Calculated properties

formula & symmetry & system & functional & remark & result & experimental value \\
\hline
monoclinic benzene (C$_6$H$_6$) & - & pressure: 1 GPa & HSE06+D3 & - & lowest optical-branch frequency at the BZ center (negative for an imaginary mode) 57.77 cm-1 & - \\
tetragonal InK$_3$F$_6$ & I4/m, tetragonal & - & PBEsol+D3(BJ) & - & average volume per atom 17 Å^3/atom & InK3F6 (Fd-3): volume 17.36 Å³/atom (diffraction) \\
monoclinic Zn$_4$HgSeTe$_4$ & Cm, monoclinic & - & DFT (r2SCAN) & - & electron effective mass 0.09 m_0 & - \\
Se7O6F30 & R-3 & - & rVV10 & - & average volume per atom 13 Å^3/atom & - \\
orthorhombic TeO$_2$ (tellurium dioxide) & Ima2, orthorhombic & - & DFT-PBEsol & - & average volume per atom 16 Å^3/atom & TeO2 (P41212): volume 14.66 Å³/atom (diffraction) \\
tetragonal Ga$_2$CuIr$_2$CrTi$_2$ & P$\bar{4}$m2, tetragonal & ε_[100] = +1%, uniaxial & DFT-PBEsol & - & average DOS within approximately ±0.2 eV of the Fermi level 0.524 states/eV per atom; spin polarization ratio near the Fermi energy -42.50 %; largest single-site spin moment (m$_{max}$) 1.331 μ_B; E$_{strained}$ − E$_{unstrained}$ 0.769 meV atom⁻¹; uniaxial stress σ (positive in tension) 2.095 GPa & - \\
cubic Ru$_7$Ir & Fm$\bar{3}$m, cubic & - & DFT (r2SCAN) & - & average DOS within approximately ±0.2 eV of the Fermi level 0.956 states/eV per atom & - \\
tetragonal MnCaBaO$_4$ & I4mm, tetragonal & ε_[001] = +1.5%, uniaxial & PBEsol+U & - & total magnetic moment per atom 0.0 μ_B/atom & - \\
trigonal PbFe$_2$Ba$_3$O$_9$ & P$\bar{3}$m1, trigonal & - & M06-SX & not the ground state & largest single-site spin moment (m$_{max}$) 3.896 μ_B & - \\
CuSn2 & Fm-3m & on the lattice of IrSn2 & HSE12s & - & longitudinal acoustic velocity (polycrystalline average) 3.670 km s⁻¹; transverse elastic wave velocity in the polycrystal 1.311 km s⁻¹; elastic Debye temperature θ$_D$ 160.3 K & - \\
monoclinic Ti$_2$ZrHfSi$_8$ & Pm, monoclinic & under biaxial strain of +1.6% in the (100) plane, other dimensions fixed & optB88-vdW & - & calculated bandgap 0.0 eV & - \\
tetragonal IrRh$_8$ & I4/mmm, tetragonal & pressure: 4 GPa & DFT (r2SCAN) & - & average volume per atom 14 Å^3/atom & - \\
TlSe-type In$_{0.5}$Ga$_{0.5}$Te & I4/mcm, tetragonal & ε_[100] = +3%, uniaxial & DFT (r2SCAN) & - & E$_{strained}$ − E$_{unstrained}$ 2.120 meV atom⁻¹; uniaxial stress σ (positive in tension) 0.761 GPa & - \\
orthorhombic Pt$_3$NbTi$_2$ & Amm2, orthorhombic & - & PET-OMat-S (machine-learned potential) & without LO-TO splitting & maximum zone-center phonon frequency (no LO-TO splitting) 285 cm-1 & - \\
C7H5Br2NO2 & P-1 & +3% uniaxial strain along [001] & r2SCAN+D3(BJ) & - & longest Br bond length in the first coordination shell 1.897 Å & - \\
tetragonal SnRhIrSc$_3$ & I4/mmm, tetragonal & - & DFT-PBEsol & - & average volume per atom 18 Å^3/atom & - \\
monoclinic Sr$_2$CuPBi & P2$_1$/m, monoclinic & - & hybrid DFT (HSE06) & - & calculated bandgap 0.0 eV & - \\
tetragonal SnSc$_5$S$_4$ & I4/m, tetragonal & - & PET-OMat-S (machine-learned potential) & without LO-TO splitting & maximum zone-center phonon frequency (no LO-TO splitting) 321 cm-1 & - \\
monoclinic Bi$_3$As$_5$Te$_6$ & Pm, monoclinic & under biaxial strain of +2% in the (001) plane, other dimensions fixed & MACE-MPA-0+D3(BJ) (machine-learned potential) & - & E$_{strained}$ − E$_{unstrained}$ 7.118 meV atom⁻¹; mean in-plane normal stress in the tension-positive convention 1.908 GPa & - \\
LuScTa2O8 & P2 & +1.5% biaxial strain in the (100) plane & DFT (r2SCAN) & - & average volume per atom 12 Å^3/atom & - \\
trigonal UCs$_2$I$_6$ & P$\bar{3}$m1, trigonal & - & hybrid DFT (HSE06) & - & largest single-site spin moment (m$_{max}$) 2.014 μ_B & - \\
tetragonal Pt$_5$ScAs & P4/mmm, tetragonal & - & DFT-PBEsol & - & average volume per atom 16 Å^3/atom & - \\
β-indium monoselenide & - & - & r2SCAN+D3(BJ) & - & average volume per atom 30 Å^3/atom & - \\
B2 magnesium oxide & - & pressure: 16 GPa & DFT-PBEsol & - & average volume per atom 8 Å^3/atom & MgO (Fm-3m) at ambient pressure: volume 9.44 Å³/atom (diffraction) \\
tetragonal Pd$_3$Fe & I4/mmm, tetragonal & - & PBEsol+DMFT & - & largest long-lived d-shell local moment in the paramagnetic state 2.969 μ_B; max. d-shell μ$_{inst}$ 3.079 μ_B & - \\
monoclinic Al$_3$AsS$_3$ & Cm, monoclinic & - & DFT-PBEsol & - & electron effective mass 0.39 m_0 & - \\
tetragonal SnPt$_2$Ba$_5$ & I4/mcm, tetragonal & - & DFT-PBEsol & without LO-TO splitting & maximum zone-center phonon frequency (no LO-TO splitting) 109 cm-1 & - \\
rhombohedral AgCo & R$\bar{3}$m, rhombohedral & - & DFT (LDA) & - & atomic orbital magnetic moment (most magnetic element) 0.087 μ_B & - \\
rhombohedral MoNiCu$_2$O$_6$ & R3, rhombohedral & - & optB88-vdW & - & calculated bandgap 0.0 eV & - \\
Ti6Ga2C & Fm-3m & - & DFT (r2SCAN) & - & mass density 5.319 g/cm3; average nearest-neighbor distance ⟨d$_{NN}$⟩ 2.264 Å; a 8.182 Å; mean bond length between the Ga site and its 12 nearest neighbours 2.893 Å & - \\
trigonal ZrP$_2$O$_6$H$_2$ & P$\bar{3}$m1, trigonal & keeping the ZrP$_2$O$_6$F$_2$ lattice & DD-RSH-CAM & - & calculated bandgap 8.5 eV & - \\
C5H9NO3S & P1 & - & r2SCAN+D3(BJ) & - & average volume per atom 9 Å^3/atom & volume 9.70 Å³/atom (298 K, diffraction) \\